First-principles data

Compound, Symmetry, Case, expt., Method, Result
AgCaSb, Pnma, +1% biaxial strain in the (001) plane, "AgCaSb (Pnma): a = 7.71, b = 4.598, c = 8.38 Å (powder XRD, on the paper's own axes)", HSE06, a 7.804 Å; b 4.648 Å; unit cell dimension c 8.427 Å; mass per unit volume 5.861 g/cm^3; mean nearest-neighbour distance 2.976 Å; shortest Sb–neighbor distance in the first coordination shell 2.864 Å
In6O8TaV, Pmm2, -1.6% biaxial strain in the (001) plane, -, HSE06, a 5.830 Å; b 7.753 Å; unit cell dimension c 6.967 Å; mass per unit volume 5.530 g/cm^3; mean nearest-neighbour distance 2.005 Å; shortest Ta–neighbor distance in the first coordination shell 1.841 Å
Br2H2Se2TiZr, R3m, -1.5% biaxial strain in the (0001) plane, -, HSE06+D3, a 3.425 Å; unit cell dimension c 41.40 Å; mass per unit volume 5.434 g/cm^3; mean nearest-neighbour distance 2.314 Å; shortest Se–neighbor distance in the first coordination shell 2.568 Å; longest Se–X distance (X = first-shell neighbor) 2.701 Å
C12H14N4O6Zn, P-1, at 0.5 GPa, "C12H14N4O6Zn (P-1): b = 6.469, c = 12.343 Å (single crystal, 273 K, single-crystal X-ray diffraction, on the paper's own axes)", r2SCAN+D3(BJ), a 5.002 Å; b 6.261 Å; unit cell dimension c 12.06 Å; mass per unit volume 1.872 g/cm^3; mean nearest-neighbour distance 1.177 Å; shortest Zn–neighbor distance in the first coordination shell 2.097 Å
Ga12W, Im-3, -, -, PBEsol, a 7.571 Å; mass per unit volume 7.808 g/cm^3; mean nearest-neighbour distance 2.753 Å
Ga2Se2Te, I41md, +1.5% biaxial strain in the (001) plane, "unstrained Ga2Se2Te (I41md): a = 7.261, c = 10.72 Å (diffraction)", HSE06, a 7.459 Å; unit cell dimension c 10.80 Å; mass per unit volume 4.697 g/cm^3; mean nearest-neighbour distance 2.459 Å; shortest Te–neighbor distance in the first coordination shell 2.579 Å; longest Te–X distance (X = first-shell neighbor) 2.579 Å
Co2Fe3Zn3, R3m, at 3 GPa, -, PBEsol, a 3.992 Å; unit cell dimension c 19.55 Å; mass per unit volume 8.891 g/cm^3; mean nearest-neighbour distance 2.422 Å; d_avg (Zn site to first-shell neighbours) 2.520 Å
Fe5Ga2Si, I4/mmm, -, -, PBEsol, a 3.934 Å; unit cell dimension c 11.29 Å; mass per unit volume 8.492 g/cm^3; mean nearest-neighbour distance 2.393 Å; shortest Si–neighbor distance in the first coordination shell 2.372 Å; longest Si–X distance (X = first-shell neighbor) 2.372 Å